First-principles data

- CaGd3Cd12 in P-6m2, #187: hybrid DFT (HSE06) calculated energy gap 0.0 eV
- CrAu2Ni in I-4m2, -2.4% uniaxial strain along [110]: PBEsol+DMFT calculated energy gap 0.0 eV
- NaAlSiS4 in I-4: hybrid DFT (HSE06) calculated energy gap 5.2 eV
- Ba3SrCu4O8 in Cm, #8: PBEsol+D3(BJ) calculated energy gap 0.0 eV
- lanthanum hafnate in P2_1, #4: DD-RSH-CAM+SOC calculated energy gap 7.1 eV [experimental value: La2Hf2O7 (Fd-3m): band gap 5.6 eV (film, photoconductivity)]
- Ta2Ni3PdAu2 in Ibam, #72, Ibam ordering, 50% unlike pairs: hybrid DFT (HSE06) calculated energy gap 0.0 eV
- Ru3Si2B2 in Cmmm: r²SCAN+SOC calculated energy gap 0.0 eV
- C6H8N2O2 in P2_1/c, #14, pressure: 4 GPa: DD-RSH-CAM calculated energy gap 4.2 eV
- lead metastannate in I4/mcm, #140, biaxially strained by +0.75% in the (001) plane: hybrid DFT (HSE06) calculated energy gap 3.0 eV [experimental value: unstrained PbSnO3 (Fd-3m): band gap 2.8 eV (powder, UV-vis diffuse reflectance)]
- Rb3NiO2 in P4_2/mnm, #136, without spin polarization: SCAN calculated energy gap 0.0 eV
- Mg2HfGeO6 in R3, #146, uniaxial [0001] strain of +2.4%: hybrid DFT (HSE06) calculated energy gap 5.8 eV
- zircon-type bismuth vanadate, biaxially strained by -1.2% in the (001) plane: PBE0 calculated energy gap 4.3 eV
- CuAl3As2Se2 in P-4m2: DFT-PBEsol calculated energy gap 0.9 eV
- titanite-type CaSi2O5 in C2/c: M06 calculated energy gap 7.8 eV
- Mg2Cd2S2TeSe in P4/mmm: DFT (r2SCAN) calculated energy gap 0.0 eV
- Pb3Hg2S5 in C2/m, #12: DFT-PBEsol calculated energy gap 0.0 eV
- barium hexaboride in Pm-3m, #221: MS0 (remark: doubtful: the gap is so narrow that the bands may be crossed or inverted) calculated energy gap 0.1 eV
- yttrium(III) selenide in P-3m1, #164, [1-100], [0001] shear strain component = +0.75%: hybrid DFT (HSE06) calculated energy gap 1.8 eV
- InYAl2N4 in P3m1, #156: HSE03 calculated energy gap 2.2 eV
- AgAu3In4O8 in R-3m, #166: r²SCAN+D3(BJ) calculated energy gap 0.6 eV
- cesium hexafluoronickelate(IV) in Fm-3m, #225: hybrid DFT (HSE06) calculated energy gap 4.0 eV
- Ca2SnPbAsP in P4mm: rSCAN calculated energy gap 0.0 eV
- ScNbCN in P-6m2, #187: DFT-PBEsol calculated energy gap 0.0 eV
- Mg2CdZnTe4 in Cm, #8, uniaxial [001] strain of -1.5%: DFT (r2SCAN) calculated energy gap 1.9 eV
- Nb4ZrSTe9 in Cm, #8: hybrid DFT (HSE06) calculated energy gap 0.0 eV
- MnFe in P-6m2, #187, P-6m2 ordering, 56% unlike pairs: hybrid DFT (HSE06) calculated energy gap 0.0 eV
- ZrNbRu2Co2 in Imm2, #44, with the lattice vectors of TiNbRu2Co2: hybrid DFT (HSE06) calculated energy gap 0.0 eV
- Gd2AgZn in P4/mmm, #123, biaxially strained by -1% in the (001) plane: DFT (r2SCAN) calculated energy gap 0.0 eV
- Ti8Ru3Cu5 in P4mm: hybrid DFT (HSE06) calculated energy gap 0.0 eV
- C6H5ClN2 in P-1, #2: rVV10 calculated energy gap 2.2 eV
- Zn2CdHg2Se2Te3 in P1, P1 order with 54% unlike pairs: r²SCAN0 calculated energy gap 1.8 eV
- BaSrAl2F10 in C2, #5: DFT-PBEsol calculated energy gap 6.9 eV